Simulation summary

Pd2AgAuZn (Cmcm)
functional: r²SCAN
unit-cell parameter a: 4.158 Å
b: 17.96 Å
lattice constant c: 4.147 Å
density ρ: 12.51 g/cc
average nearest-neighbour interatomic distance: 2.688 Å

Zr3Ga4 (Immm), +0.5% biaxial strain in the (001) plane
functional: r²SCAN
unit-cell parameter a: 3.841 Å
b: 3.929 Å
lattice constant c: 17.42 Å
density ρ: 6.980 g/cc
average nearest-neighbour interatomic distance: 2.591 Å
shortest Zr–neighbor distance in the first coordination shell: 2.797 Å

HfS2Br2 (C2/m), +4.5% biaxial strain in the (001) plane
functional: HSE06+D3
unit-cell parameter a: 6.995 Å
b: 12.49 Å
lattice constant c: 7.033 Å
density ρ: 4.675 g/cc
average nearest-neighbour interatomic distance: 2.431 Å
shortest S–neighbor distance in the first coordination shell: 2.049 Å

Fe5Pb (P4/mmm), no spin
functional: PBEsol
unit-cell parameter a: 2.913 Å
lattice constant c: 8.711 Å
density ρ: 10.92 g/cc
average nearest-neighbour interatomic distance: 2.435 Å

Ni7Cu2 (P-31m), at 12 GPa
functional: PBEsol
unit-cell parameter a: 4.192 Å
lattice constant c: 5.943 Å
density ρ: 9.876 g/cc
average nearest-neighbour interatomic distance: 2.408 Å
shortest Ni–neighbor distance in the first coordination shell: 2.401 Å
first-shell Ni bond distance (max.): 2.436 Å

HfZr3Ni2Ge2Si2 (Cm)
functional: r²SCAN
unit-cell parameter a: 9.832 Å
b: 3.900 Å
lattice constant c: 9.595 Å
density ρ: 7.885 g/cc
average nearest-neighbour interatomic distance: 2.489 Å
lattice parameter β (conventional cell): 118.1 °

Bi3SbTe6 (R-3m), at 2 GPa
functional: r²SCAN+rVV10
unit-cell parameter a: 4.319 Å
lattice constant c: 121.6 Å
density ρ: 7.681 g/cc
average nearest-neighbour interatomic distance: 3.061 Å
shortest Bi–neighbor distance in the first coordination shell: 3.040 Å
first-shell Bi bond distance (max.): 3.220 Å

delafossite PdCoO2 (R-3m), -1% uniaxial strain along [0001]
functional: r²SCAN
unit-cell parameter a: 2.834 Å
lattice constant c: 17.58 Å
density ρ: 8.042 g/cc
average nearest-neighbour interatomic distance: 1.913 Å
shortest Pd–neighbor distance in the first coordination shell: 1.984 Å
first-shell Pd bond distance (max.): 1.984 Å
measured: unstrained PdCoO2 (delafossite 3R, R-3m): a = 2.831, c = 17.746 Å (hexagonal setting, powder X-ray diffraction)

V2Co3NiSi6 (R3m)
functional: r²SCAN
unit-cell parameter a: 3.781 Å
lattice constant c: 37.72 Å
density ρ: 5.395 g/cc
average nearest-neighbour interatomic distance: 2.300 Å

Ga7AlP2Sb6 (R3m)
functional: r²SCAN
unit-cell parameter a: 4.231 Å
lattice constant c: 82.79 Å
density ρ: 5.076 g/cc
average nearest-neighbour interatomic distance: 2.548 Å

O3-lithium chromium oxide, no spin
functional: PBEsol
unit-cell parameter a: 2.694 Å
lattice constant c: 14.96 Å
density ρ: 4.818 g/cc
average nearest-neighbour interatomic distance: 1.979 Å
measured: LiCrO2 (R-3m): a = 2.898, c = 14.423 Å

MoIrCo3Ni3 (P-4m2)
functional: PBEsol
unit-cell parameter a: 3.561 Å
lattice constant c: 7.137 Å
density ρ: 11.76 g/cc
average nearest-neighbour interatomic distance: 2.507 Å